CdNdPd (P-62m): calculated and measured properties

Lattice constant c
- measured: 4.013 Å (powder X-ray diffraction)
- calculated, DFT (PBEsol): 4.062 Å

Lattice constant a
- measured: 7.648 Å (powder X-ray diffraction)
- calculated, DFT (PBEsol): 7.546 Å